First-principles data

With HSE06 hybrid DFT, we obtain for C2HfN2Nb2Ta in C2/m a volume of 11.1 Å³/atom.
Calculations on silicon carbide in I-4 with PET-OMAD-S (machine-learned potential) yield a volume of 10.7 Å³/atom. In the lab, SiC (R3m) shows a volume of 10.36 Å³/atom (diffraction).